ScAlO3 perovskite (Pnma): theory against experiment

Volume
- calculated, LAK: 9.42 Å³/atom
- calculated, HSE06: 9.25 Å³/atom
- calculated, r2SCAN+rVV10: 9.22 Å³/atom
- calculated, rigid-ion Morse (force field): 9.494 Å³/atom
- calculated, r2SCAN: 9.28 Å³/atom
- calculated, SCAN: 9.22 Å³/atom
- calculated, PBEsol: 9.27 Å³/atom
- calculated, vdW-DF2: 9.89 Å³/atom
- calculated, PBE0: 9.25 Å³/atom
- calculated, r2SCAN+D3(BJ): 9.192 Å³/atom
- calculated, vdW-DF-cx: 9.31 Å³/atom
- calculated, LDA: 8.98 Å³/atom
- calculated, PBE: 9.54 Å³/atom
- calculated, SevenNet-0 (machine-learned potential): 9.557 Å³/atom
- measured: 9.30 Å³/atom (283 K, diffraction)

Thermal expansion at 300 K
- calculated, r2SCAN: 7.2 10⁻⁶/K
- calculated, first-order quasi-harmonic phonons in HSE06 (with r2SCAN's k-mesh correction): 7.3 10⁻⁶/K
- calculated, r2SCAN, quasi-harmonic to first order: 7.2 10⁻⁶/K
- calculated, fully quasi-harmonic phonons in HSE06 (with r2SCAN's k-mesh correction): 7.5 10⁻⁶/K
- measured: 9 10⁻⁶/K (283 to 1373 K, high-temperature X-ray powder diffraction)

Bulk modulus
- calculated, PBE: 205 GPa
- calculated, LDA: 236 GPa
- calculated, PBE0: 229 GPa
- calculated, HSE06: 229 GPa
- calculated, SevenNet-0 (machine-learned potential): 202.8 GPa
- calculated, SCAN: 236 GPa
- calculated, r2SCAN: 229 GPa
- calculated, PBEsol: 219 GPa
- calculated, B3LYP: 217 GPa
- calculated, RPBE: 191 GPa
- calculated, r2SCAN+rVV10: 233 GPa
- calculated, PET-OMat, Reuss's bound at 300 K, on a structure that the potential relaxed and DFT didn't: 194 GPa
- calculated, vdW-DF2: 194 GPa
- calculated, vdW-DF-cx: 219 GPa
- measured: 218 GPa (isothermal equation of state from diffraction to 5.2 GPa)